Relaxed structures from a DFT study of interstitial Pd in MgAl2O4 (Fd-3m)

They can include metastable forms and reference structures, such as a clean host or a free molecule. Learned potentials proposed many of the starting structures, and made any amorphous part.

A periodic cell (Al24Mg12O48Pd, charge +2, atomic moments summing to 1.9 μB), relaxed in r2SCAN with forces of up to 0.12 eV/Å left:
85
Lattice="-8.0847 -4.0424 4.0424 -4.0424 4.0424 8.0847 -4.0424 8.0847 -4.0424" pbc="T T T"
Al -2.034 4.06 -2.014
Al -4.031 6.083 -2.035
O -6.055 6.197 -1.916
O -9.968 3.951 -0.084
O -4.162 6.201 -0.128
O -6.003 7.995 -0.113
Al -2.041 2.047 -0.007
Al -8.063 3.999 0.046
Al -6.005 6.032 0.032
O -3.954 1.927 0.11
O -6.152 4.153 0.129
O -7.941 5.907 0.102
Mg -11.108 5.094 0.984
Mg -7.052 0.992 1.058
Mg -6.898 9.253 1.156
O -3.936 0.104 1.856
O -10.223 1.931 1.914
O -2.167 1.921 1.919
O -7.96 4.147 1.93
O -6.167 5.961 1.916
Al -1.978 0.047 1.972
Al -4.061 2.079 1.991
Al -6.059 4.046 2.045
O -8.231 -0.087 2.147
O -12.248 3.949 2.123
Al -8.07 6.023 2.066
O -9.969 6.173 2.118
O -8.164 7.987 2.081
Mg -4.381 -1.852 2.186
O -5.951 2.143 2.17
O -4.158 3.948 2.163
Mg -9.111 3.042 3.035
Mg -5.054 7.091 3.043
O -8.235 -1.889 3.95
O -10.042 -0.091 3.942
Pd -4.321 -0.127 3.907
O -8.159 6.173 3.929
O -9.912 7.918 3.875
O -4.167 2.1 3.969
O -5.962 3.941 3.961
Al -12.111 4.069 4.038
Al -10.079 6.039 4.026
Al -8.043 8.085 4.046
Al -8.155 0.015 4.052
Al -6.159 2.083 4.078
Al -4.07 4.076 4.07
O -6.171 8.231 4.138
O -7.981 10.009 4.14
O -6.306 0.181 4.224
O -8.035 1.938 4.188
O -10.22 4.161 4.159
O -12.016 5.984 4.159
Mg -10.944 8.988 4.91
Mg -11.137 1.032 5.065
Mg -7.077 5.057 5.08
O -12.033 4.174 5.942
O -10.205 5.978 5.939
O -7.998 8.225 5.943
O -8.024 0.127 6.007
O -6.221 1.92 6.012
O -3.956 4.153 5.972
Al -6.137 -0.004 6.09
Al -8.125 2.02 6.085
Al -10.123 4.047 6.072
Al -12.077 6.092 6.077
O -10.014 2.131 6.205
O -8.209 3.92 6.186
O -5.978 6.199 6.179
O -13.936 6.273 6.238
O -12.207 8.143 6.177
Mg -9.138 -1.005 7.087
Mg -5.075 3.054 7.083
Mg -9.09 7.088 7.072
O -10.011 3.939 7.968
Al -8.109 4.086 8.036
O -12.182 6.192 7.981
Al -10.184 2.027 8.074
O -8.217 2.128 8.117
Al -14.119 6.096 8.126
O -10.256 0.1 8.216
O -12.055 1.922 8.21
O -6.199 4.176 8.184
O -10.264 1.911 9.991
Al -10.155 0.025 10.133
Al -12.145 2.053 10.132

A periodic cell (Al24Mg12O48Pd, charge +4), relaxed in r2SCAN with forces of up to 0.19 eV/Å left:
85
Lattice="-8.0847 -4.0424 4.0424 -4.0424 4.0424 8.0847 -4.0424 8.0847 -4.0424" pbc="T T T"
Al -2.032 4.019 -1.987
Al -4.051 6.068 -1.97
O -5.971 6.205 -1.855
O -4.186 6.228 -0.063
Al -2.063 1.989 0.014
O -9.982 3.975 -0.047
Al -8.088 4.025 0.046
Al -6.046 6.047 0.018
O -6.119 8.049 -0.001
O -3.99 1.83 0.149
O -6.189 4.206 0.157
O -7.973 6.139 0.166
Mg -7.082 0.988 1.036
Mg -11.161 5.038 1.041
O -10.225 1.885 1.943
O -2.173 1.88 1.909
O -7.961 4.189 1.942
Mg -6.147 8.424 1.943
Al -2.014 0.001 2.008
Al -4.074 2.063 1.99
Al -6.054 4.052 2.049
O -6.163 6.08 1.954
O -8.095 8.019 1.978
O -8.213 -0.16 2.132
O -5.974 2.14 2.135
Al -8.061 6.018 2.086
O -3.959 0.097 2.235
O -4.171 3.919 2.162
O -12.277 3.957 2.199
O -9.963 6.1 2.194
Mg -5.182 -1.299 2.896
Mg -9.1 3.025 3.042
Mg -4.908 6.895 3.222
O -5.971 3.935 3.945
O -8.183 6.23 3.946
O -8.206 -1.917 3.956
O -10.054 -0.144 3.953
Al -8.204 -0.03 4.005
Al -6.15 2.095 3.998
O -4.188 2.061 3.962
O -9.974 7.965 4.024
O -5.959 0.124 4.085
Al -3.891 0.325 4.141
O -7.994 1.837 4.13
Al -4.024 3.954 4.108
Al -12.076 4.063 4.061
Al -10.094 6.024 4.125
O -6.175 8.187 4.055
O -10.215 4.133 4.206
O -11.99 5.95 4.205
Al -8.077 8.096 4.177
O -7.983 9.976 4.209
Mg -11.156 0.999 5.064
Mg -7.099 5.045 5.074
Mg -11.133 9.126 5.097
O -8.048 0.087 5.931
O -6.253 1.978 5.922
O -12.15 4.149 6.001
O -3.969 4.065 6.003
O -10.222 5.927 6.013
O -7.976 8.183 6.014
Pd -6.078 0.002 6.08
Al -8.165 2.028 6.054
Al -10.14 4.017 6.113
Al -12.089 6.143 6.127
Al -14.189 8.013 6.077
O -10.043 2.105 6.191
O -8.234 3.907 6.155
O -5.981 6.151 6.193
O -12.226 8.028 6.242
O -13.994 6.204 6.263
Mg -9.137 -1.106 7.123
Mg -5.069 2.989 7.125
Mg -9.119 7.065 7.141
O -8.218 2.11 7.989
O -10.022 3.872 8.012
Al -8.126 4.006 8.017
O -12.22 6.195 8.037
Al -10.121 1.92 8.091
O -10.218 0.02 8.213
O -6.251 4.1 8.237
Al -14.134 6.132 8.166
O -11.991 1.764 8.268
O -10.306 1.776 9.958
Al -12.171 1.925 10.137

A periodic cell (Al24Mg12O48Pd), relaxed in r2SCAN with forces of up to 0.14 eV/Å left:
85
Lattice="-8.0847 -4.0424 4.0424 -4.0424 4.0424 8.0847 -4.0424 8.0847 -4.0424" pbc="T T T"
Al -4.028 6.076 -2.046
O -5.93 6.168 -1.943
O -5.899 7.954 -0.16
Al -2.053 1.964 -0.068
O -9.96 3.975 -0.08
O -4.123 6.178 -0.138
Al -8.051 4.057 0.023
Al -6.033 6.073 -0.025
O -3.952 1.891 0.078
O -6.135 4.178 0.096
O -7.931 5.947 0.137
Mg -7.062 1.015 1.046
Mg -11.101 5.138 0.979
Mg -6.751 9.024 1.166
O -3.896 0.05 1.824
O -2.081 1.855 1.785
Al -1.989 -0.02 1.946
O -10.21 1.916 1.905
O -6.119 5.968 1.905
Al -3.975 2.021 1.998
Al -5.999 4.098 1.975
O -7.927 4.165 1.952
O -8.2 -0.128 2.138
O -5.977 2.231 2.116
O -12.197 3.941 2.094
O -4.126 3.949 2.108
Al -8.051 6.063 2.061
O -9.968 6.117 2.226
O -8.052 7.919 2.22
Mg -5.002 -1.184 2.927
Mg -9.157 3.079 2.996
Mg -5.028 7.072 3.061
O -3.498 2.283 3.844
O -8.298 -2.014 3.876
O -10.038 -0.145 3.903
O -5.899 3.989 3.947
O -9.992 7.98 3.928
Al -6.389 2.29 3.998
Al -12.105 4.05 4.013
Al -3.926 4.057 4.026
O -8.184 6.165 3.986
Al -8.168 -0.121 4.055
O -8.099 1.859 4.126
Al -10.09 6.056 4.077
Al -8.055 8.083 4.056
O -7.953 10 4.133
Pd -4.802 0.793 4.18
O -10.227 4.152 4.178
O -12.022 5.967 4.169
O -6.131 8.222 4.159
O -6.385 -0.462 4.26
Mg -11.105 1.012 5.02
Mg -11.113 9.108 5.022
Mg -7.09 5.054 5.081
O -3.917 4.116 5.927
O -7.966 8.207 5.941
O -8.097 0.072 5.986
O -6.341 1.909 5.968
O -12.048 4.179 5.957
O -10.212 5.963 5.967
Al -6.203 -0.088 6.116
Al -8.187 1.973 6.102
O -8.238 3.911 6.141
Al -10.135 4.045 6.075
Al -12.086 6.105 6.092
O -5.974 6.179 6.125
Al -14.126 8.109 6.072
O -10.05 2.142 6.181
O -13.957 6.243 6.244
O -12.198 8.023 6.2
Mg -5.055 2.972 7.008
Mg -9.226 -1.089 7.112
Mg -9.08 7.09 7.064
O -8.23 2.138 7.982
O -10.017 3.944 7.976
Al -8.087 4.024 8.046
O -12.194 6.206 8.011
Al -10.119 2.048 8.098
O -6.19 4.098 8.101
Al -14.117 6.1 8.114
O -10.121 0.205 8.214
O -12.012 1.906 8.193
O -10.263 1.9 9.983
Al -12.153 1.99 10.093
Al -14.141 4.043 10.093

A periodic cell (Al24Mg12O48Pd, charge -2), relaxed in r2SCAN with forces of up to 0.20 eV/Å left:
85
Lattice="-8.0847 -4.0424 4.0424 -4.0424 4.0424 8.0847 -4.0424 8.0847 -4.0424" pbc="T T T"
Al -4.004 6.09 -2.099
O -5.9 6.145 -2.005
O -5.833 7.901 -0.264
O -4.084 6.17 -0.2
Al -2.13 1.91 -0.117
O -9.931 4.017 -0.081
Al -5.996 6.035 -0.066
Al -8.025 4.086 -0.001
O -3.989 1.865 0.072
O -6.112 4.133 0.052
O -7.89 5.95 0.119
Mg -11.081 5.277 0.894
Mg -6.474 9.081 1.022
Mg -7.114 1.023 1.076
O -2.067 1.808 1.71
O -5.995 5.838 1.842
Al -1.982 -0.044 1.888
O -3.927 0.069 1.875
O -10.196 1.955 1.913
O -7.883 4.143 1.932
O -12.155 3.954 2.015
Al -5.965 4.013 1.971
Al -7.957 6.067 2.037
Al -3.956 1.955 2.069
O -5.923 2.141 2.135
O -4.103 3.893 2.102
O -8.241 -0.132 2.164
O -9.89 6.081 2.244
O -7.438 7.81 2.284
Mg -9.119 3.093 3.003
Mg -5.132 7.091 3.02
Mg -5.081 -0.903 3.172
O -8.443 -2.113 3.806
O -3.277 2.299 3.756
O -10.113 -0.156 3.888
O -5.893 3.92 3.927
Al -12.075 4.05 3.922
O -9.962 7.964 3.88
Al -3.915 4.008 4.037
O -8.143 6.151 3.991
Al -7.973 8.087 4.002
Al -8.271 -0.155 4.064
O -8.104 1.831 4.123
Al -6.294 2.134 4.058
O -12.056 5.98 4.126
Al -10.047 6.063 4.057
O -7.914 10.002 4.103
O -10.233 4.161 4.17
O -6.026 8.281 4.242
O -6.635 -0.732 4.325
Mg -11.125 9.15 4.937
Pd -4.667 0.869 4.999
Mg -11.153 1.008 5.026
Mg -7.09 4.96 5.064
O -3.905 4.141 5.922
O -12.11 4.214 5.913
O -10.237 5.979 5.932
O -7.96 8.218 5.9
O -8.257 0.084 6.019
Al -6.391 -0.14 6.063
Al -8.298 2.006 6.108
O -6.555 2.035 6.132
Al -10.205 4.066 6.078
Al -12.082 6.162 6.071
O -6.048 6.179 6.08
Al -6.07 8.096 6.054
O -10.141 2.178 6.18
O -8.347 3.961 6.151
O -13.923 6.318 6.248
O -12.161 8.059 6.175
Mg -5.055 2.929 6.946
Mg -9.056 7.072 7.014
Mg -9.393 -1.1 7.131
O -8.337 2.181 8.011
O -10.099 3.981 7.975
O -12.17 6.241 8.001
Al -8.149 4.022 8.069
O -6.258 4.04 8.075
Al -14.09 6.133 8.109
O -12.061 1.922 8.193
Al -10.179 2.103 8.153
O -10.118 0.289 8.262
O -10.261 1.997 10.048
Al -10.061 0.112 10.136
Al -12.189 1.994 10.087

A periodic cell (Al24Mg12O48Pd, charge -1, atomic moments summing to 0.7 μB), relaxed in r2SCAN with forces of up to 0.27 eV/Å left:
85
Lattice="-8.0847 -4.0424 4.0424 -4.0424 4.0424 8.0847 -4.0424 8.0847 -4.0424" pbc="T T T"
Al -4.023 6.041 -2.09
O -5.913 6.115 -1.991
O -5.843 7.866 -0.255
O -4.093 6.137 -0.187
Al -2.064 1.927 -0.086
O -9.934 3.991 -0.064
Al -5.997 6.002 -0.051
Al -8.03 4.063 0.011
O -3.958 1.865 0.089
O -6.122 4.101 0.081
O -7.902 5.944 0.122
Mg -11.131 5.108 0.958
Mg -7.104 1.005 1.069
Mg -6.4 9.022 1.069
O -2.039 1.798 1.736
Al -1.987 -0.07 1.91
O -3.912 0.073 1.888
O -10.22 1.923 1.901
O -7.908 4.139 1.931
O -6.004 5.814 1.863
Al -3.932 1.969 2.047
O -12.179 3.9 2.038
Al -5.975 3.984 2.004
Al -7.961 6.054 2.024
O -8.271 -0.119 2.129
O -4.106 3.878 2.121
O -9.972 6.2 2.108
O -5.917 2.082 2.187
O -7.465 7.779 2.27
Mg -9.166 3.098 2.972
Mg -5.103 7.058 3.034
Mg -5.046 -0.921 3.149
O -3.316 2.27 3.774
O -8.288 -1.963 3.885
O -10.124 -0.163 3.887
O -5.907 3.859 3.949
Al -12.085 4.015 3.936
O -8.201 6.12 3.943
O -9.982 7.975 3.864
Al -8.296 -0.054 4.031
Al -6.365 2.026 4.03
Al -10.096 6.077 4.013
Al -7.99 8.069 3.987
O -6.523 -0.013 4.102
O -8.195 1.912 4.138
Al -3.936 3.997 4.065
O -10.252 4.182 4.133
O -12.069 5.972 4.118
O -7.93 9.979 4.108
O -6.054 8.239 4.225
Mg -11.154 0.994 5.041
Pd -4.566 1.008 5.04
Mg -7.091 4.971 5.044
Mg -11.137 9.129 4.963
O -12.125 4.204 5.905
O -10.241 5.978 5.92
O -7.971 8.173 5.888
O -8.239 0.075 5.973
O -6.54 1.973 6.047
O -3.901 4.158 5.968
Al -6.085 8.07 6.044
Al -6.393 -0.033 6.072
Al -8.314 2.032 6.085
Al -10.197 4.078 6.065
O -5.999 6.134 6.124
Al -12.077 6.157 6.078
O -10.149 2.185 6.188
O -8.329 3.963 6.154
O -12.171 8.049 6.192
O -13.92 6.312 6.256
Mg -5.06 2.913 6.946
Mg -9.06 7.049 7.029
Mg -9.367 -1.088 7.13
O -8.304 2.177 7.989
O -10.075 3.975 7.972
O -12.172 6.217 8.005
Al -10.165 2.092 8.15
Al -8.127 4.032 8.067
O -6.209 4.052 8.086
Al -14.097 6.098 8.108
O -12.048 1.91 8.214
O -10.122 0.271 8.272
Al -12.155 2.016 10.105
O -10.238 2.001 10.073
Al -10.063 0.098 10.15

A periodic cell (Al24Mg12O48Pd, charge +3, atomic moments summing to 1 μB), relaxed in r2SCAN with forces of up to 0.14 eV/Å left:
85
Lattice="-8.0847 -4.0424 4.0424 -4.0424 4.0424 8.0847 -4.0424 8.0847 -4.0424" pbc="T T T"
Al -2.036 4.06 -2.001
Al -4.052 6.088 -2.029
O -6.063 6.197 -1.915
O -9.969 3.949 -0.07
O -4.194 6.244 -0.112
O -6.212 7.979 -0.128
Al -2.052 2.047 -0.001
Al -8.068 3.983 0.048
Al -6.031 6.016 0.031
O -3.967 1.905 0.126
O -6.158 4.153 0.131
O -7.967 5.901 0.103
Mg -11.114 5.086 0.996
Mg -7.039 0.985 1.065
Mg -6.915 9.35 1.183
O -3.99 0.105 1.934
O -10.242 1.932 1.93
O -2.181 1.917 1.924
O -7.959 4.139 1.932
O -6.18 5.969 1.91
O -8.197 7.98 1.95
Al -2.003 0.046 1.974
Al -4.067 2.106 1.993
Al -6.06 4.053 2.047
O -8.231 -0.089 2.15
Al -8.077 6.002 2.056
O -9.969 6.164 2.124
Mg -4.392 -1.872 2.198
O -5.948 2.153 2.171
O -12.281 3.965 2.161
O -4.159 3.966 2.16
Mg -9.084 3.013 3.035
Mg -5.059 7.097 3.036
Pd -4.255 -0.098 3.927
O -8.142 6.203 3.912
O -9.881 7.924 3.851
O -8.238 -1.899 3.954
O -10.043 -0.092 3.95
Al -8.149 -0.006 4.036
O -4.163 2.123 3.969
O -5.959 3.952 3.96
Al -12.038 4.075 4.04
Al -10.063 6.04 4.022
Al -6.133 2.097 4.073
Al -4.068 4.101 4.067
Al -8.037 8.089 4.096
O -6.181 8.236 4.139
O -7.988 10.005 4.137
O -6.184 0.158 4.175
O -7.994 1.893 4.172
O -10.182 4.155 4.153
O -12.016 5.975 4.151
Mg -10.932 8.977 4.905
Mg -11.145 1.047 5.057
Mg -7.077 5.066 5.075
O -12.034 4.173 5.923
O -10.193 5.977 5.927
O -7.985 0.104 5.965
O -6.208 1.907 5.997
O -3.956 4.149 5.972
O -8.007 8.231 5.969
Al -6.119 -0.014 6.074
Al -8.109 2.01 6.075
Al -10.11 4.043 6.068
Al -12.063 6.096 6.082
O -9.996 2.124 6.194
O -8.198 3.909 6.174
O -5.986 6.197 6.189
O -12.199 8.139 6.178
O -13.908 6.288 6.264
Mg -9.131 -1 7.071
Mg -5.091 3.06 7.087
Mg -9.097 7.077 7.087
O -10.009 3.934 7.959
Al -8.124 4.073 8.026
O -12.174 6.178 7.991
Al -10.181 2.023 8.072
O -8.211 2.126 8.12
Al -14.114 6.099 8.141
O -10.251 0.098 8.217
O -12.056 1.933 8.208
O -6.231 4.163 8.207
O -10.277 1.916 9.994
Al -10.152 0.035 10.143
Al -12.152 2.05 10.131

A periodic cell (Al24Mg12O48Pd, charge +4), relaxed in r2SCAN with forces of up to 0.17 eV/Å left:
85
Lattice="-8.0847 -4.0424 4.0424 -4.0424 4.0424 8.0847 -4.0424 8.0847 -4.0424" pbc="T T T"
Al -4.114 6.159 -2.095
O -6.016 6.235 -1.93
O -4.259 6.095 -0.163
O -10.083 3.951 -0.111
O -5.978 7.999 -0.107
Al -1.988 2.008 -0.015
Al -8.204 4.04 -0.025
Pd -4.14 4.126 -0.023
Al -6.186 6.145 -0.011
O -3.954 2.091 0.09
O -6.116 4.221 0.13
O -8.031 5.929 0.085
Mg -7.091 1.073 0.967
Mg -11.162 5.088 1.005
Mg -7.106 9.112 1.017
O -3.953 0.166 1.888
O -10.3 1.927 1.88
O -2.165 2.044 1.889
O -8.025 4.148 1.891
O -6.269 5.966 1.931
Al -2.05 0.035 2.03
O -4.18 3.968 1.963
Al -6.167 4.057 2.029
Al -8.153 6.061 1.99
O -8.24 -0.061 2.133
Al -4.094 1.996 2.055
O -5.963 2.149 2.119
O -10.041 6.183 2.144
O -8.24 7.958 2.1
O -12.281 3.973 2.154
Mg -5.075 -1.007 3.001
Mg -9.176 3.016 3.025
Mg -5.108 7.075 3.012
O -8.241 -1.832 3.909
O -10.186 -0.066 3.911
O -4.139 2.182 3.904
O -5.887 3.919 3.856
O -10.049 7.982 3.902
Al -8.149 8.121 3.933
Al -8.006 0.054 3.994
Al -6.062 2.025 4.018
Al -10.183 6.052 4.033
O -7.975 1.951 4.136
Al -12.15 4.066 4.083
O -10.264 4.143 4.149
Al -4.059 4.069 4.124
O -8.252 6.207 4.085
O -6.269 8.202 4.141
O -8.057 9.982 4.143
O -6.174 0.122 4.157
O -12.034 5.921 4.201
Mg -6.943 4.986 4.905
Mg -11.13 9.085 5.076
Mg -10.346 0.454 5.82
O -8.157 0.145 5.899
O -6.209 1.93 5.932
Al -8.074 2.114 6.048
O -12.08 4.142 5.965
O -3.965 4.186 5.962
O -10.303 5.938 5.953
Al -6.099 0.012 6.059
Al -10.207 4.046 6.056
Al -12.165 6.074 6.093
O -8.031 8.214 6.065
O -9.956 2.236 6.187
O -8.183 4.127 6.19
O -14.095 6.211 6.156
O -6.07 6.221 6.161
O -12.302 7.992 6.163
Mg -8.506 6.278 6.26
Mg -5.104 3.052 7.077
Mg -9.018 -1.108 7.179
O -10.273 0.163 8.006
O -8.183 2.154 7.956
O -9.99 3.972 7.99
O -12.31 6.201 7.976
Al -10.124 2.099 8.1
Al -8.108 3.982 8.106
Al -14.211 6.091 8.06
O -12.066 1.932 8.196
O -6.219 4.221 8.196
O -10.244 1.916 9.967
Al -14.127 4.111 10.025
Al -10.14 0.022 10.133
Al -12.146 2.062 10.083

A periodic cell (Al24Mg12O48Pd, charge +3, atomic moments summing to 1 μB), relaxed in r2SCAN with forces of up to 0.14 eV/Å left:
85
Lattice="-8.0847 -4.0424 4.0424 -4.0424 4.0424 8.0847 -4.0424 8.0847 -4.0424" pbc="T T T"
Al -4.053 5.988 -1.959
Al -6.045 7.946 -1.989
O -5.933 6.073 -1.877
O -9.966 3.844 -0.069
O -4.134 6.072 -0.064
O -5.917 7.837 -0.09
Al -8.062 3.974 0.049
Al -6.058 5.984 0.05
Al -2.028 1.988 0.113
O -7.97 5.879 0.15
O -3.928 1.883 0.184
O -6.166 4.082 0.175
Mg -6.298 9.607 0.307
Mg -11.142 4.94 1.007
Mg -7.064 0.95 1.072
O -10.245 1.83 1.938
O -3.949 0.07 1.987
Al -4.074 1.96 2.032
O -7.974 4.083 1.965
O -6.188 5.886 1.976
Al -8.102 5.989 2.003
Al -10.176 8 2.032
O -2.153 1.861 2.138
Al -6.08 4.001 2.063
O -10.036 6.128 2.109
Pd -8.086 10.006 2.124
O -8.231 -0.165 2.166
O -5.945 2.092 2.208
O -12.22 3.834 2.168
O -4.16 3.859 2.216
O -8.275 8.019 2.185
Mg -9.144 2.983 3.038
Mg -5.05 7.036 3.044
Mg -5.039 -1.053 3.121
O -8.272 6.168 3.863
O -10.075 7.903 3.934
O -8.214 -1.956 3.985
O -10.022 -0.194 3.962
Al -6.153 1.96 4.041
Al -4.04 4.052 4.047
Al -10.159 6.014 4.03
Al -8.107 -0.032 4.054
O -4.157 2.092 4.101
Al -12.094 3.909 4.078
O -5.953 3.883 4.084
Al -8.124 7.991 4.107
O -7.92 9.878 4.111
O -6.203 0.086 4.17
O -8.019 1.887 4.17
O -10.214 4.12 4.182
O -12.141 5.877 4.19
O -6.176 8.083 4.21
Mg -7.207 5.127 4.935
Mg -11.121 0.937 5.105
Mg -11.106 9.062 5.075
O -7.982 0.124 5.928
O -6.215 1.892 5.971
O -3.919 3.998 6.012
O -11.992 4.101 5.989
O -10.187 5.901 5.951
O -7.99 8.108 5.971
Al -8.146 1.982 6.086
Al -10.109 4.004 6.099
Al -12.05 6.002 6.132
Al -6.09 8.013 6.094
Al -14.055 8.074 6.147
O -10.004 2.096 6.217
O -8.074 3.897 6.226
O -5.943 5.954 6.227
O -13.997 6.118 6.208
O -12.197 7.906 6.211
Mg -5.845 3.768 6.508
Mg -8.979 -0.929 7.041
Mg -9.11 7.023 7.125
O -8.221 2.083 8.011
O -9.983 3.903 8.007
O -12.202 6.096 8.017
Al -10.104 1.992 8.135
Al -8.117 4 8.191
Al -14.072 5.967 8.164
O -10.212 -0.015 8.26
O -12.007 1.851 8.268
O -6.199 4.146 8.313
O -10.224 1.848 10.056
Al -12.102 2.031 10.17

A periodic cell (Al24Mg12O48Pd, charge +2, atomic moments summing to 2 μB), relaxed in r2SCAN with forces of up to 0.12 eV/Å left:
85
Lattice="-8.0847 -4.0424 4.0424 -4.0424 4.0424 8.0847 -4.0424 8.0847 -4.0424" pbc="T T T"
Al -4.036 6.086 -2.041
O -6.02 6.181 -1.963
O -5.935 7.936 -0.164
O -9.966 3.932 -0.104
O -4.141 6.174 -0.143
Al -2.054 2.08 0.022
Al -8.061 4.002 0.024
Al -5.994 6.031 0.013
O -3.977 1.952 0.118
O -6.165 4.153 0.11
O -7.943 5.936 0.101
Mg -7.057 0.998 1.043
Mg -11.082 5.083 0.977
Mg -7.673 9.848 1.781
O -3.953 0.133 1.907
O -10.23 1.934 1.89
O -2.175 1.948 1.928
O -7.973 4.136 1.912
O -6.178 5.948 1.907
Al -10.106 0.022 2.034
Al -1.975 0.061 2.005
Al -4.069 2.09 1.996
Al -6.071 4.051 2.029
O -12.232 3.936 2.08
O -4.17 3.965 2.147
Al -8.074 6.011 2.061
O -9.968 6.153 2.13
Al -10.168 8.039 2.051
O -8.19 7.968 2.15
O -8.215 -0.081 2.156
O -5.965 2.153 2.151
Mg -4.465 -1.75 2.274
Mg -9.108 3.026 3.037
Mg -5.085 7.103 3.014
O -8.228 -1.904 3.95
O -10.014 -0.082 3.942
O -5.977 3.947 3.948
O -8.167 6.149 3.939
O -9.931 7.907 3.903
Pd -4.051 0.007 4.049
Al -6.149 2.068 4.045
O -4.2 2.164 3.957
Al -12.129 4.053 4.042
Al -4.081 4.099 4.034
Al -10.089 6.021 4.036
O -7.969 9.996 4.012
Al -8.099 0.005 4.058
Al -8.051 8.036 4.075
O -6.209 0.164 4.221
O -8.003 1.927 4.201
O -10.214 4.141 4.158
O -12 5.962 4.15
O -6.17 8.211 4.166
Mg -10.993 8.981 4.935
Mg -11.121 1.032 5.063
Mg -7.077 5.05 5.084
O -12.012 4.139 5.944
O -10.214 5.958 5.944
O -7.995 8.234 5.935
O -7.996 0.122 6.019
O -6.124 1.919 6.02
O -3.952 4.015 5.967
Al -8.107 2.014 6.099
Al -10.122 4.037 6.066
Al -12.116 6.036 6.05
O -9.997 2.125 6.21
O -8.19 3.909 6.206
O -13.966 6.219 6.189
O -5.971 6.185 6.198
O -12.233 8.13 6.176
Mg -9.146 -1.025 7.122
Mg -9.108 7.093 7.057
Mg -5.192 3.162 7.205
O -10.015 3.932 7.976
O -12.191 6.179 7.96
Al -10.186 2.026 8.074
O -8.216 2.147 8.13
Al -8.134 4.107 8.067
Al -14.084 6.075 8.111
O -10.261 0.126 8.204
O -12.08 1.922 8.224
O -6.254 4.237 8.238
O -10.303 1.883 9.996
Al -10.114 0.008 10.114
Al -12.153 2.065 10.135

A periodic cell (Al24Mg12O48Pd, charge +1, atomic moments summing to 1 μB), relaxed in r2SCAN with forces of up to 0.43 eV/Å left:
85
Lattice="-8.0847 -4.0424 4.0424 -4.0424 4.0424 8.0847 -4.0424 8.0847 -4.0424" pbc="T T T"
Al -4.15 6.168 -2.125
O -6.038 6.242 -1.954
O -10.014 3.931 -0.139
O -4.468 6.454 -0.127
O -6.072 8.131 -0.146
Al -1.995 1.961 -0.044
Al -8.121 4.055 0.002
Al -6.219 6.148 -0.009
O -3.922 1.93 0.098
O -6.225 4.207 0.093
Pd -3.111 5.152 0.051
O -8.064 5.976 0.108
Mg -7.09 1.03 0.983
Mg -11.084 5.049 0.995
Mg -7.159 9.146 1.043
O -3.964 0.158 1.896
O -10.249 1.93 1.863
O -2.148 2.045 1.92
O -8.024 4.166 1.909
O -6.255 5.98 1.907
Al -2.072 0.058 2.032
Al -4.116 2.027 2.009
Al -6.099 4.081 1.999
Al -8.136 6.071 2.032
O -8.185 -0.118 2.093
O -5.999 2.151 2.116
O -12.288 4.028 2.106
O -8.242 7.984 2.137
O -4.187 3.931 2.153
O -10.044 6.185 2.166
Mg -5.081 -0.988 2.997
Mg -9.119 3.017 3.04
Mg -5.053 7.04 2.983
O -8.141 -1.969 3.876
O -4.218 2.146 3.93
O -6.004 3.944 3.929
O -8.213 6.193 3.936
O -10.024 7.98 3.944
O -9.819 -0.276 3.987
Al -8.016 -0.042 4.004
Al -6.104 2.031 4.032
Al -8.109 8.101 4.018
Al -4.123 4.042 4.058
Al -12.177 4.128 4.08
Al -10.072 6.057 4.095
O -6.186 8.202 4.102
O -8.005 10.022 4.106
O -6.186 0.097 4.168
O -7.989 1.879 4.151
O -10.229 4.142 4.168
O -11.936 5.934 4.266
Mg -7.114 5.066 5.041
Mg -11.145 9.105 5.047
O -3.926 4.13 5.916
O -7.994 8.228 5.915
O -8.075 0.088 5.986
Mg -10.343 0.202 6
O -6.208 1.9 5.958
O -12.017 4.172 5.994
O -10.182 5.95 6.003
Al -6.038 8.061 5.958
Al -6.089 0 6.088
Al -8.081 2.053 6.066
Al -10.121 4.029 6.066
Al -12.097 6.064 6.128
O -14.039 6.185 6.147
O -5.952 6.166 6.136
O -9.982 2.12 6.205
O -8.198 3.937 6.17
O -12.251 7.977 6.161
Mg -5.089 3.054 7.047
Mg -9.096 7.127 7.101
Mg -8.933 -1.202 7.202
O -8.199 2.156 7.98
O -10.002 3.943 7.983
Al -14.168 6.077 8.045
O -12.26 6.193 7.985
O -10.205 0.081 8.062
Al -10.105 2.068 8.103
Al -8.104 4.066 8.073
O -12.02 1.899 8.185
O -6.182 4.173 8.202
O -10.205 1.884 9.96
Al -10.103 -0.013 10.087
Al -12.118 2.004 10.077
